Calculated properties

formula & space group & functional & result & observed \\
\hline
TaCu$_3$TeSe$_2$S & Cm & HSE & calculated energy band gap 2.15 eV & - \\
SrB4O7 & Pmn21 & HSE & calculated energy band gap 9.18 eV & optical gap 10.33 eV (orthorhombic Pmn21, optical absorption edge) \\
CuRbBr$_2$(1 1 $\bar{1}$) slab & C2/c & r²SCAN+rVV10 & γ$_{surf}$ 0.26 J m-2 & - \\
NbCsSBr$_4$ & C2 & QSGW & calculated energy band gap 4.47 eV & - \\